{"formula": "Sr2Ca2Sb2O", "sg": "I4/mmm, no. 139", "case": "(0 0 1) face", "xc": "r2SCAN+rVV10", "ionization potential [eV]": 3.28}
{"formula": "cassiterite (tin(IV) oxide)", "case": "(1 1 0) face", "xc": "r²SCAN", "ionization potential [eV]": 7.68, "lab value": "SnO2 (rutile, P42/mnm): ionisation energy 8.5 eV"}